At the HSEsol level, PdSeS (Pca21) shows a calculated direct band gap of 1.365 eV. Measurements on PdSeS (alloy, Pbca) find a band gap of 0.65 eV.

At the r2SCAN+D3(BJ) level, ordered In₀.₅Ga₀.₅Se (P3m1) (under biaxial strain of +0.75% in the (0001) plane) shows a calculated direct band gap of 0.797 eV.

According to HSE06@PBE, lithium indium oxide (I4₁/amd) has a calculated direct band gap of 3.705 eV.

At the RPBE level, a two-dimensional crystal of germanium selenide shows a calculated direct band gap of 0.914 eV.

At the rev-vdW-DF2 level, 6R-PbI2 (R-3m) shows a calculated direct band gap of 2.155 eV. Measurements on PbI2 (hexagonal, P-3m1) find a band gap of 2.32 eV (298 K).

According to HSE06@PBE, spinel hafnium(IV) nitride has a calculated direct band gap of 2.177 eV. Experiment gives Hf3N4 (I-43d) a band gap of 1.8 eV (at an unstated temperature, by x-ray absorption and emission).

According to PBE, Cs₂CdPbBr₆ (Fm3̄m) has a calculated direct band gap of 2.590 eV.

At the GLLB-SC level, ZrSiC₂ (Cm) shows a calculated direct band gap of 0.837 eV.

At the PBEsol level, aluminum tantalate (Pbcn) shows a calculated direct band gap of 3.351 eV.

At the r2SCAN+SOC level, CdZnS2 (P3m1) (at 6 GPa) shows a calculated direct band gap of 2.047 eV.

According to HSE06@PBE, Bi2Sb2Se3Te3 (Cm) (-2% uniaxial strain along [010]) has a calculated direct band gap of 0.429 eV.

At the PBE level, Ba₂OI₂ (Ibam) (under biaxial strain of -0.75% in the (001) plane) shows a calculated direct band gap of 3.276 eV.

According to GW (G0W0@PBE), calcium hydride chloride (P6₃/mmc) has a calculated direct band gap of 6.171 eV.

According to PW91, Cs₂Sc₂SO₃ (R3̄m) has a calculated direct band gap of 3.011 eV.

At the PBEsol level, Sc3BN4 (Pm) (at 9 GPa) shows a calculated direct band gap of 0.972 eV.

At the HSE06 level, TiSiC₂ (P3m1) (under biaxial strain of +1.5% in the (0001) plane) shows a calculated direct band gap of 1.807 eV.

At the HSE06 level, ordered Hf₀.₅Ti₀.₅O₂ (I4̄m2) (+2% [001] uniaxial strain) shows a calculated direct band gap of 4.031 eV.

At the PBEsol level, Sr₂SnS₄ (Ama2) (+2% [100] uniaxial strain) shows a calculated direct band gap of 2.437 eV.

According to HSE06@PBE, ordered Ge₁.₅Si₁.₅N₄ (C2) (-3% biaxial strain parallel to (100), zero out-of-plane strain) has a calculated direct band gap of 5.085 eV.

At the PBE+D3 level, MgIn2N2 (R-3m) (remark: doubtful: the gap is so narrow that the bands may be crossed or inverted) shows a calculated direct band gap of 0.227 eV.

According to HSE06@PBE, ordered Cd₀.₈₇₅Zn₀.₁₂₅S (P3m1) (+1.6% biaxial strain parallel to (112̄0), zero out-of-plane strain) has a calculated direct band gap of 2.048 eV.

At the r2SCAN level, beta-yttrium disilicate (C2/m) (-3% biaxial strain parallel to (100), zero out-of-plane strain) shows a calculated direct band gap of 5.536 eV.

According to HSE06@PBE, 2H-molybdenum ditelluride (P6₃/mmc) (+1.5% biaxial strain parallel to (0001), zero out-of-plane strain) has a calculated direct band gap of 1.366 eV. Experiment gives unstrained MoTe2 (P63/mmc) a smallest direct gap of 1.03 eV (room-temperature photoluminescence).

According to PBEsol, zinc silicon nitride (R3m) (under biaxial strain of +1.5% in the (101̄0) plane) has a calculated direct band gap of 0.565 eV.

According to PBE+U, germanium dioxide (C222₁) has a calculated direct band gap of 3.330 eV. Experiment gives GeO2 (rutile, P42/mnm) an optical gap of 5.35 eV (direct-allowed transition).

According to rev-vdW-DF2, GeScSbTe₄ (R3m) has a calculated direct band gap of 0.185 eV.

According to HSE06, ordered Cd₀.₅Zn₀.₅O (P3m1) (-2% [0001] uniaxial strain) has a calculated direct band gap of 1.264 eV.

At the PBEsol level, Y₂CdS₄ (Fd3̄m) (at a pressure of 1.5 GPa) shows a calculated direct band gap of 0.919 eV.

At the PBE0 level, RbMgBi (P4/nmm) (in the KMgBi lattice) shows a calculated direct band gap of 1.846 eV.

According to WC, La₂GeSiO₇ (Cm) (in the In₂GeSiO₇ lattice) has a calculated direct band gap of 4.010 eV.

At the r2SCAN level, ordered In₀.₂₅Ga₀.₃₇₅Al₀.₃₇₅N (Pm) shows a calculated direct band gap of 1.479 eV.

According to vdW-DF-cx, BN (Fmm2) (+2% uniaxial strain along [010], other dimensions held) has a calculated direct band gap of 4.380 eV. As measured, BN (hexagonal (layered), P63/mmc) has a smallest direct gap of 6.42 eV (film, 300 K, photocurrent excitation spectroscopy).